Simulation summary

Task: estimate the HSE06@PBE result for the (0001) SnO2 surface (P3_221, trigonal) (10.6 Å film).
Answer: ionisation energy 8.88 eV
Measurements on SnO2 (P42/mnm) find an ionisation energy of 8.6 eV.

Task: estimate the rSCAN result for the (100) t-HfO2 surface (7.1 Å film).
Answer: ionisation energy 6.18 eV

Task: estimate the PBEsol result for the (10-11) Li6TeO6 surface (R-3, rhombohedral) (15.0 Å film).
Answer: ionisation energy 4.93 eV

Task: estimate the PBE result for the (100) surface of Sr2TiSnO6 (I4/m) (11.2 Å film).
Answer: ionisation energy 6.36 eV

Task: estimate the PBE+D3(BJ) result for an ultrathin sheet of BiSbSeTe2 (R3m, rhombohedral) (3 layers) (remark: doubtful).
Answer: ionisation energy 4.91 eV

Task: estimate the PBE+D4 result for the (110) GaP surface (11.5 Å film).
Answer: ionisation energy 5.32 eV
When it is measured, the ionisation energy is 6.01 eV ((110) face).

Q: What does optB86b-vdW give for the (100) InAlP2 surface (P-4m2, tetragonal) (14.0 Å film)?
A: The ionisation energy is 5.43 eV.

Q: What does PBE give for a (100)-oriented film of ZrO2 (about 8 Å thick)?
A: The ionisation energy is 7.48 eV.